ordered LaAg$_2$Al$_{0.5}$Ga$_{0.5}$ (R$\bar{3}$m, #166) by PET-MAD-S 1.6 (machine-learned potential) (remark: without LO-TO splitting) → top optical phonon 221 cm-1
KTlCl$_2$ (P$\bar{3}$m1, #164), lattice fixed to that of KTlBr$_2$ by PBE (remark: without LO-TO splitting) → top optical phonon 142 cm-1
Cs$_2$FBr (P4/mbm, #127) by vdW-DF-C09 (remark: without LO-TO splitting) → top optical phonon 228 cm-1
Li$_2$MnCoP$_2$ (P$\bar{4}$m2, #115) by PBE (remark: without LO-TO splitting) → top optical phonon 412 cm-1
Co$_2$Ni$_2$VSi$_3$ (Pm, #6) by SevenNet-l3i5 (machine-learned potential) (remark: without LO-TO splitting) → top optical phonon 417 cm-1
Ba$_2$Bi$_2$Se$_5$ (P$\bar{3}$m1, #164) by rev-vdW-DF2 (remark: without LO-TO splitting) → top optical phonon 168 cm-1
NiIn$_2$ (P$\bar{3}$m1, #164) by MACE-MPA-0 (machine-learned potential) (remark: without LO-TO splitting) → top optical phonon 174 cm-1
V$_3$Nb$_2$C$_5$ (I4/mmm, #139) by PET-MAD-S 1.6 (machine-learned potential) (remark: without LO-TO splitting) → top optical phonon 666 cm-1
hexagonal-diamond Ge (P6$_3$/mmc, #194), strained +2.4% in shear between [11$\bar{2}$0] and [0001] by GFN1-xTB (tight binding) (remark: without LO-TO splitting) → top optical phonon 232 cm-1; vs expt.: unstrained Ge (4-layer polytype, P63/mmc): highest zone-centre phonon = 299 cm⁻¹ (powder, Raman)
1T-TiTe$_2$, +3% (0001) biaxial strain by r2SCAN+rVV10 (remark: without LO-TO splitting) → top optical phonon 254 cm-1
PtNi3SiGe3 (Pm) by MACE-MPA-0 (machine-learned potential) (remark: without LO-TO splitting) → top optical phonon 351 cm-1
CuBr-IV (P4/nmm, #129), +0.75% (001) biaxial strain by PBE+D3(BJ) (remark: doubtful: the cell may not be fully relaxed; without LO-TO splitting) → top optical phonon 169 cm-1; vs expt.: unstrained CuBr (F-43m): highest zone-centre phonon = 138 cm⁻¹ (single crystal, 80 K, Raman)
ScCu$_2$AlO$_4$ (P$\bar{3}$m1, #164), lattice fixed to that of ScCu$_2$GaO$_4$ by PBE (remark: without LO-TO splitting) → top optical phonon 697 cm-1
SiO$_2$ (C2, #5) by PBEsol (remark: without LO-TO splitting) → top optical phonon 1181 cm-1; vs expt.: SiO2 (P42/mnm): highest zone-centre phonon = 966.2 cm⁻¹ (Raman)
ordered HgSe$_{0.5}$Te$_{0.5}$ (R3m, #160), lattice fixed to that of Cd$_2$SeTe by LDA (remark: without LO-TO splitting) → top optical phonon 174 cm-1
ZrSiC$_2$ (P3m1, #156), -2% (0001) biaxial strain by PBEsol (remark: without LO-TO splitting) → top optical phonon 858 cm-1
Sc$_2$GaN$_3$ (Immm, #71), uniaxial [100] strain of +2.4% by PBEsol (remark: without LO-TO splitting) → top optical phonon 571 cm-1
TiNiAl$_2$ (I4/mmm, #139), under uniaxial strain of +4.5% in the [001] direction, other dimensions fixed by PBE (remark: without LO-TO splitting) → top optical phonon 329 cm-1
HfNiGe2Si2 (C2) by PET-OMat-S (machine-learned potential) (remark: without LO-TO splitting) → top optical phonon 355 cm-1
ordered As$_2$S$_{1.5}$Te$_{1.5}$ (R3m, #160) by PBE+D3(BJ) (remark: without LO-TO splitting) → top optical phonon 276 cm-1
MoTe$_2$, 2D sheet, -1% in-plane biaxial strain by LDA (remark: without LO-TO splitting) → top optical phonon 301 cm-1
rock-salt KCl (Fm-3m) by LDA (remark: without LO-TO splitting) → top optical phonon 166 cm-1; vs expt.: highest zone-centre phonon = 145.4 cm⁻¹
Ge$_2$As$_2$Te$_5$ (P$\bar{3}$m1, #164), (0001) biaxial strain, ε$_∥$ = +2.4%, ε$_⊥$ = 0 by LDA (remark: without LO-TO splitting) → top optical phonon 184 cm-1
greenockite (CdS), (0001) biaxial strain, ε$_∥$ = +2%, ε$_⊥$ = 0 by PBEsol (remark: without LO-TO splitting) → top optical phonon 281 cm-1; vs expt.: CdS (F-43m): highest zone-centre phonon = 246 cm⁻¹ (film, 4.1 nm, 100 K, in situ resonant Raman)
fct FePt, (001) biaxial strain, ε$_∥$ = +1.6%, ε$_⊥$ = 0 by SevenNet-0 (machine-learned potential) (remark: without LO-TO splitting) → top optical phonon 132 cm-1
LiAsSe2 (C2/m), started as C2/m by PBE+D3 (remark: without LO-TO splitting) → top optical phonon 267 cm-1
K$_2$CaH$_2$Br$_2$ (P4/mmm, #123) by MACE-MPA-0+D3(BJ) (machine-learned potential) (remark: without LO-TO splitting) → top optical phonon 1115 cm-1
ScAl$_3$O$_6$ (R3, #146) by rigid-ion Morse (force field) (remark: without LO-TO splitting) → top optical phonon 878 cm-1
Sr$_2$Cd$_4$TlIn (R$\bar{3}$m, #166) by PET-OMAD-S (machine-learned potential) (remark: without LO-TO splitting) → top optical phonon 137 cm-1
InGaSb2 (P3m1), +1% biaxial strain in the (0001) plane by PBEsol (remark: without LO-TO splitting) → top optical phonon 206 cm-1
calomel (HgCl) by r2SCAN+D3(BJ) (remark: without LO-TO splitting) → top optical phonon 266 cm-1; vs expt.: highest zone-centre phonon = 275 cm⁻¹ (Raman scattering)
ordered RuGe$_{0.5}$Si$_{0.5}$ (P2$_1$, #4), uniaxial [010] strain of -0.75% by PBE (remark: without LO-TO splitting) → top optical phonon 414 cm-1